Simulation summary

## InGaN2 [P-4m2]
PET-OMAD-S (machine-learned potential) results
V/N: 13.3 A^3/atom

## tetragonal Cd2ZnTe3 [I-4m2], -3% axial strain in the [001] direction
DFT-r2SCAN results
V/N: 32.4 A^3/atom

## rhombohedral InGa2AlO6 [R3], -2% axial strain in the [0001] direction
DFT-PBE results
V/N: 10.3 A^3/atom

## orthorhombic Co3Ni2Cu3Al8 [Pmm2], under 10 GPa
DFT-PBEsol results
V/N: 11.3 A^3/atom

## orthorhombic Pb2TiSnO6 [Pmm2], -1% biaxial strain parallel to (001)
DFT-PBE results
V/N: 14.0 A^3/atom

## NbMo2CrN4 [P2/m], +3% biaxial strain in the (100) plane
DFT-PBE results
V/N: 10.3 A^3/atom

## B2 CoFe [Pm-3m]
AM05 results
V/N: 10.9 A^3/atom
lab value: volume = 11.66 Å³/atom (diffraction)

## BaPbN2C2S2Cl2 [Pm]
WC results
V/N: 21.3 A^3/atom

## tetragonal CaCoNiAs2 [I-4m2], -2% biaxial strain parallel to (110)
MACE-MPA-0 (machine-learned potential) results
V/N: 16.3 A^3/atom

## rock salt zinc oxide [Fm-3m], -3% biaxial strain parallel to (110)
DFT-PBEsol results
V/N: 9.4 A^3/atom
lab value: unstrained ZnO (P63mc): volume = 11.90 Å³/atom (293 K, diffraction)

## hexagonal Ru7B3 [P63mc], -1% biaxial strain parallel to (10-10)
DFT-r2SCAN results
V/N: 11.3 A^3/atom
lab value: unstrained Ru7B3 (P63mc): volume = 11.37 Å³/atom (diffraction)

## tetragonal LaAuSb2 [P4/nmm]
DFT-PBEsol results
V/N: 25.3 A^3/atom
lab value: volume = 25.66 Å³/atom (diffraction)

## CrOsO6 [P4/mbm]
PET-OMat-S (machine-learned potential) results
V/N: 12.8 A^3/atom

## tetragonal ZrTiS4 [P-4m2]
DFT (LDA) results
V/N: 18.4 A^3/atom

## Cu4WO4 [I4/mmm]
MACE-MPA-0 (machine-learned potential) results
V/N: 11.1 A^3/atom

## Hf4WC5 [R-3m]
DFT-r2SCAN results
V/N: 11.9 A^3/atom